Calculated properties

r2SCAN run on Ni2PtF8, (001) film, about 8 Å thick (on the ordered crystal's own axes), with Br for the outermost F finished: maximum spin magnetic moment on a single atom = 1.736 Bohr magnetons
r2SCAN run on ferroelectric LiNbO₃ (R3c), point defect Si_Li, with 25% silicon (remark: doubtful) finished: maximum spin magnetic moment on a single atom = 0.735 Bohr magnetons
PBEsol+D3 run on triclinic Ga₈Se₃S₅ (P1), point defect v_Ga× (site 1 of 8), 32-atom supercell finished: maximum spin magnetic moment on a single atom = 0.128 Bohr magnetons
r2SCAN+rVV10 run on cubic Ni₂SiO₄ (Fd-3m) finished: maximum spin magnetic moment on a single atom = 1.660 Bohr magnetons [experimental value: Ni2SiO4 (Pnma): ordered moment = 2.08 μB (for Ni, 2 K, neutron powder diffraction)]
BEEF-vdW run on CsCrVCl6 (P312), (11-20) surface, 12.4 Å film finished: maximum spin magnetic moment on a single atom = 3.359 Bohr magnetons
HSE06+D3(BJ) run on rhombohedral Sb₁₃SeTe₂₁ (R3) finished: maximum spin magnetic moment on a single atom = 0.054 Bohr magnetons
r2SCAN run on tetragonal NdZnAsO (P4/nmm) finished: maximum spin magnetic moment on a single atom = 2.900 Bohr magnetons, D(E) averaged from about 0.2 eV below to about 0.2 eV above EF = 1.343 states/eV per atom, near-EF spin polarization = 90.13 %
HSE06+D3(BJ) run on monoclinic Hf₂VSnSe₈ (P2/m), free-standing 2D crystal, 2-layer (remark: not the ground state) finished: maximum spin magnetic moment on a single atom = 1.176 Bohr magnetons
WC run on FeF2 (C2/m), (110) surface, 3.7 Å film (remark: not the ground state) finished: maximum spin magnetic moment on a single atom = 3.853 Bohr magnetons
HSE06 run on Zn8In8PO19 (R3m) finished: maximum spin magnetic moment on a single atom = 0.310 Bohr magnetons
r2SCAN run on rhombohedral La₆MoO₁₂ (R-3), point defect P_O (next to 4 La), 1 out of 24 (remark: doubtful: two programs disagree under PBEsol) finished: maximum spin magnetic moment on a single atom = 0.579 Bohr magnetons
PBEsol run on cubic FeAl₂ (Fd-3m), point defect Ga_Al (14-fold site), 1 out of 16 (remark: doubtful) finished: maximum spin magnetic moment on a single atom = 0.623 Bohr magnetons
SOGGA run on cubic CaGd₂O₄ (Fd-3m) finished: maximum spin magnetic moment on a single atom = 6.774 Bohr magnetons
r2SCAN run on rhombohedral ScNi₂AsO₆ (R3) finished: maximum spin magnetic moment on a single atom = 1.633 Bohr magnetons
PBEsol run on monoclinic Ag₂ZnSiO₄ (Pc), point defect Rh_Zn, 1 out of 4 (remark: doubtful: two programs disagree under PBEsol) finished: maximum spin magnetic moment on a single atom = 1.464 Bohr magnetons
r2SCAN+rVV10 run on monoclinic V₂MnBr₆ (C2/m), free-standing 2D crystal, 2-layer (remark: not the ground state) finished: maximum spin magnetic moment on a single atom = 4.619 Bohr magnetons
r2SCAN run on tetragonal Rb₂RuCl₅Br(100) slab (I4mm), 3.5-Å-thick slab finished: maximum spin magnetic moment on a single atom = 1.476 Bohr magnetons
HSE06 run on monoclinic NaLiH₂S₂ (C2), point defect I_S, 1 out of 8 (remark: doubtful: the result may have an error that comes from the set-up or the analysis) finished: maximum spin magnetic moment on a single atom = 0.000 Bohr magnetons
PBEsol run on monoclinic Pb₂As₃O₆Br (P2₁/m), point defect Si_As (site 1 of 3), 1 out of 12 (remark: doubtful: differences from other cells or methods may come from unequal k-meshes, smearings or other settings) finished: maximum spin magnetic moment on a single atom = 0.134 Bohr magnetons
PBEsol run on TiMn2O6 (P-31m), (10-10) surface, 16.5 Å film (remark: not the ground state) finished: maximum spin magnetic moment on a single atom = 2.441 Bohr magnetons
HSE12s run on monoclinic VSCl (C2/m), free-standing 2D crystal, 2-layer finished: maximum spin magnetic moment on a single atom = 1.875 Bohr magnetons
mBEEF run on rhombohedral NaBa₃RuO₆ (R-3c) (remark: not the ground state) finished: maximum spin magnetic moment on a single atom = 2.027 Bohr magnetons
HSE06 run on Ag2HfCl6, Pb substituting for Ag in a sheet, 1 in 8 finished: maximum spin magnetic moment on a single atom = 0.160 Bohr magnetons
GAM run on monoclinic Ca₂RuAg₃O₆ (C2/m) (remark: not the ground state) finished: maximum spin magnetic moment on a single atom = 2.070 Bohr magnetons